When Zn2AlAsS2 (P3m1) is calculated with r²SCAN, the bulk elastic modulus is 75 GPa. When Ca2ZnIrO6 (P21/c) is calculated with r²SCAN, the bulk elastic modulus is 154 GPa. When SrLaInO4 (Pnma) is calculated with r²SCAN, the bulk elastic modulus is 118 GPa. We ran r²SCAN on ZrFe5Si3 (P4/mmm) and found that its bulk elastic modulus is 166 GPa. We ran r²SCAN on Pd4InSb (Pnma) and found that its bulk elastic modulus is 131 GPa. We ran r²SCAN on Mn2Ga5 (P4/mbm) and found that its bulk elastic modulus is 84 GPa. When Li8Te2O9 (P-1) is calculated with r²SCAN, the bulk elastic modulus is 55 GPa. We ran r²SCAN on MgTa2O6 (Pbcn) and found that its bulk elastic modulus is 156 GPa. Measurements on MgTa2O6 (P42/mnm) find a bulk modulus of 205.8 GPa (powder, high-pressure synchrotron X-ray diffraction). When CaMgZn (Amm2) is calculated with r²SCAN, the bulk elastic modulus is 38 GPa. We ran r²SCAN on Mg2GaSbN4 (Pc) and found that its bulk elastic modulus is 142 GPa. We ran r²SCAN on MgCo6P4 (P-6m2) and found that its bulk elastic modulus is 212 GPa. We ran r²SCAN on Hf8C4N3 (C2/m) and found that its bulk elastic modulus is 239 GPa. We ran r²SCAN on Zr5Ge4 (P4_12_12) and found that its bulk elastic modulus is 132 GPa. We ran r2SCAN+rVV10 on chalcopyrite CuBSe2 (I-42d) and found that its bulk elastic modulus is 101 GPa. We ran r²SCAN on NaSi (C2/c) and found that its bulk elastic modulus is 21 GPa. In experiments on it, the bulk modulus is 24 GPa (powder, Murnaghan equation of state). When K2PtTe2 (Immm) is calculated with r2SCAN+rVV10, the bulk elastic modulus is 28 GPa. We ran r2SCAN+rVV10 on Cs2PdBi2 (Cmcm) and found that its bulk elastic modulus is 17 GPa. We ran r2SCAN+rVV10 on Ti3Cu2 (I4/mmm) and found that its bulk elastic modulus is 137 GPa. We ran r²SCAN on V3Mn3Si2 (R3m) and found that its bulk elastic modulus is 208 GPa. When Ag3F8 (P2_1/c) is calculated with r²SCAN, the bulk elastic modulus is 28 GPa. We ran r²SCAN on Sc16Co24NiIr7 (C2/m) and found that its bulk elastic modulus is 156 GPa. We ran r2SCAN+rVV10 on La5RuSn2 (Pbam) and found that its bulk elastic modulus is 52 GPa. We ran r²SCAN on La2S3 (Pnma) and found that its bulk elastic modulus is 71 GPa. When NaAuIn2 (Cmcm) is calculated with r²SCAN, the bulk elastic modulus is 52 GPa. We ran GGA-PBEsol on Nb3Co3C (Fd-3m) and found that its bulk elastic modulus is 254 GPa. When LaAu (Pnma) is calculated with r²SCAN, the bulk elastic modulus is 71 GPa. When BiO2 (C2/c) is calculated with r²SCAN, the bulk elastic modulus is 79 GPa. When K2Ca2Si2O7 (P-31m) is calculated with r2SCAN+rVV10, the bulk elastic modulus is 105 GPa. We ran r2SCAN+rVV10 on Mg2CdSe3 (C2/c) and found that its bulk elastic modulus is 70 GPa. We ran r²SCAN on marcasite-type RuN2 and found that its bulk elastic modulus is 311 GPa. Measurements on it find a bulk modulus of 330 GPa (equation of state). We ran r²SCAN on NbSi (Immm) and found that its bulk elastic modulus is 172 GPa. We ran r²SCAN on TiMo2B2 (P4/mbm) and found that its bulk elastic modulus is 280 GPa.